Calculated properties

Compound & Symmetry & Case & Theory & Remark & Result & experiment \\
\hline
PdRuFe4 & Cmme & +1.2% biaxial strain in the (001) plane & PBE & - & calculated E$_g$ 0.0 eV & - \\
AlIn$_4$P$_5$ & #8 & -2.25% strain along [010], no Poisson relaxation & PBEsol+D3(BJ) & - & calculated minimum direct energy gap 1.173 eV & Al0.2In0.8P (P63mc): band gap 1.8 eV (nanostructure, 300 K, broad cathodoluminescence peak assigned to the shell) \\
Ge$_2$Si$_7$Sn & #160 & - & PET-OMat-S (machine-learned potential) & without LO-TO splitting & highest Γ-point phonon frequency 463 cm-1 & - \\
zinc-blende CdS & #216 & - & GW (G₀W₀@PBE) & - & calculated E$_g$ 1.8 eV & band gap 2.4 eV (sphalerite) \\
NbP$_2$Ta & #44 & - & LDA & - & maximum distance from Nb to its first-shell neighbors 2.512 angstrom & - \\
MoSe$_2$ & - & ultrathin sheet, ε$_{biax}$ = +3% in plane & MS2 & - & calculated E$_g$ 1.2 eV & - \\
Bi$_2$PbTe$_4$ & - & ultrathin sheet & LAK & - & heat of formation -0.2 eV atom⁻¹ & - \\
Al$_3$Te$_4$ & #227 & - & PBE & - & lowest optical-branch frequency at the BZ center (negative for an imaginary mode) 57.79 cm-1 & - \\
CoNiSn$_2$ & #25 & - & MACE-MPA-0 (machine-learned potential) & doubtful: it relaxed to a cell whose proportions differ from the given one's by over 8% & V/N 17 Å³ per atom & - \\
O$_6$Pb$_2$SnTi & #225 & uniaxially strained by +1% along [110] & BLYP & - & V/N 14 Å³ per atom & - \\
GeO$_6$Si$_2$ & #5 & uniaxially strained by +1.6% along [100] & LDA & - & m$_e$* 0.60 m₀ & - \\
BeHg$_3$Te$_6$Zn$_2$ & #8 & - & PET-MAD-S 1.6+D3(BJ) (machine-learned potential) & - & bulk modulus K 46 GPa & - \\
CNTh & #12 & (100) plane strained biaxially by +1% & PBEsol & doubtful: the cell isn't fully relaxed & strain energy E$_s$ 0.856 meV per atom; mean in-plane stress σ$_∥$ (positive = tensile) 0.952 GPa & - \\
AlInN$_2$ & #160 & +1.6% strain along [0001], no Poisson relaxation & PBEsol & - & calculated minimum direct energy gap 0.323 eV & Al0.5In0.5N (alloy, wurtzite, P63mc): optical gap 2.56 eV (film, sputtered on sapphire, degenerate n-type 10^20-10^21 cm-3, Burstein-Moss shifted) \\
GeS$_8$SiSn$_2$ & #47 & - & PBEsol & - & electronic DOS in a window of about ±0.4 eV centered on the Fermi energy 0.197 states/eV per atom & - \\
PbS$_2$Zn & #186 & using the PbZnSe$_2$ cell parameters & r2SCAN+rVV10 & - & m$_h$* (harmonic average over directions) 0.818 m₀ & - \\
Al$_3$InO$_6$ & #146 & - & SevenNet-l3i5+D3(BJ) (machine-learned potential) & - & bulk modulus K 209 GPa & - \\
HgSeTeZn & #156 & - & MACE-MPA-0 (machine-learned potential) & without LO-TO splitting & highest Γ-point phonon frequency 177 cm-1 & - \\
LiAlCl4 & - & sheet & SevenNet-l3i5 (machine-learned potential) & without LO-TO splitting & highest Γ-point phonon frequency 449 cm-1 & - \\
ZnCdC2O6 & R-3 & - & PBEsol & - & static relative permittivity 10 & - \\
Br$_5$ClGeZn & - & ultrathin sheet & PBEsol & - & calculated E$_g$ 1.6 eV & - \\
TiMo2ReS8 & Imm2 & - & vdW-DF-C09 & - & V/N 17 Å³ per atom & - \\
AlLiS$_2$ & #156 & - & PBE & - & m$_e$* 0.27 m₀ & - \\
TiMoGe2 & P-6m2 & +2.4% biaxial strain in the (0001) plane & optB88-vdW & - & V/N 17 Å³ per atom & - \\